First-principles data

| formula | space group | system | measured | functional | remark | result |
|---|---|---|---|---|---|---|
| BN (boron nitride) | No. 42 | -2% (010) biaxial strain | - | r²SCAN+rVV10 | doubtful: two programs disagree under rev-vdW-DF2 | E_strain 26.76 meV atom⁻¹ |
| MgSiO3 (magnesium metasilicate) | No. 155 | - | MgSiO3 (R-3): highest zone-centre phonon = 802 cm⁻¹ (powder, 293 K, Raman spectroscopy) | GGA-PBEsol | without LO-TO splitting | ω_max(Γ) 816 cm-1 |
| wurtzite beryllium oxide | No. 186 | +1% (10-10) biaxial strain | unstrained BeO (bromellite, P63mc): highest zone-centre phonon = 1097 cm⁻¹ (Raman) | GGA-PBEsol | without LO-TO splitting | ω_max(Γ) 862 cm-1 |
| Ba2GeO4 (barium orthogermanate) | No. 139 | ε_[001] = +2%, uniaxial | - | rigid-ion Morse (force field) | without LO-TO splitting | ω_max(Γ) 673 cm-1 |
| YAlO3 (yttrium orthoaluminate) | No. 62 | -2.4% biaxial strain parallel to (001), zero out-of-plane strain | - | HISS | - | calculated E_gap 8.15 eV |
| magnesium nickel oxide (Mg2NiO3) | No. 71 | ε_[100] = -0.5%, uniaxial | - | MACE-MPA-0 (machine-learned potential) | - | highest Γ-point phonon frequency of the simulation cell 516.7 cm-1; E_strain 0.206 meV atom⁻¹; uniaxial stress σ (positive in tension) -1.377 GPa |
| cesium bismuth bromide perovskite | - | +1.5% (0001) biaxial strain | unstrained Cs3Bi2Br9 (P-3m1): volume = 38.79 Å³/atom (diffraction) | HSE | - | mean atomic volume 42.0 Å^3/atom |
| V2SiMoC4 | No. 156 | -0.5% (0001) biaxial strain | - | PET-MAD-S 1.6 (machine-learned potential) | without LO-TO splitting | ω_max(Γ) 784 cm-1 |